Simulation summary

Crystal & Symmetry & Method & Atomic volume [Å3/atom] & lab value \\
\hline
LiZnAsO4·H2O & Pna21 & r2SCAN & 11.6 & volume 11.63 Å³/atom (293 K, diffraction) \\
S2 Te1 Y2 & Immm & r2SCAN+rVV10 & 29.9 & - \\
Ba1 Li1 P1 & P6$_3$/mmc & r2SCAN+rVV10 & 25.4 & - \\
Bi2 O1 Se2 & Ibam & r2SCAN+rVV10 & 23.6 & - \\